DFT results

triclinic As2S3 (arsenic trisulfide) (P-1, no. 2), 2D sheet, 1-layer; LDA (remark: doubtful: it includes the strain energy of another functional's geometry); heat of formation -0.09 eV atom⁻¹
FeB-type hafnium monosilicide; rev-vdW-DF2 (remark: doubtful: it includes the strain energy of another functional's geometry); heat of formation -0.81 eV atom⁻¹ [lab value: formation enthalpy = -142 kJ/mol (298 K)]
monoclinic In5GaAsN5 (Cm, no. 8); MACE-MPA-0 (machine-learned potential); heat of formation 0.03 eV atom⁻¹
LaY2NbO7 (Cmcm); SevenNet-0 (machine-learned potential); heat of formation -3.33 eV atom⁻¹
LaNi2P2 (I4/mmm); LDA (remark: doubtful: it includes the strain energy of another functional's geometry); heat of formation -1.03 eV atom⁻¹
tetragonal magnesium zinc mercury telluride (MgZnHg2Te4) (I-4, no. 82); GGA-PBEsol; heat of formation -0.38 eV atom⁻¹
orthorhombic SnGeSi14 (Amm2, no. 38); TPSS (remark: doubtful: it includes the strain energy of another functional's geometry); heat of formation 0.05 eV atom⁻¹
YTaO4 (P21); RPBE (remark: doubtful: it includes the strain energy of another functional's geometry); heat of formation -3.08 eV atom⁻¹ [lab value: YTaO4 (M' monoclinic, P2/c): formation enthalpy = -2067 kJ/mol (powder, 298 K, oxide melt solution calorimetry with literature oxide enthalpies)]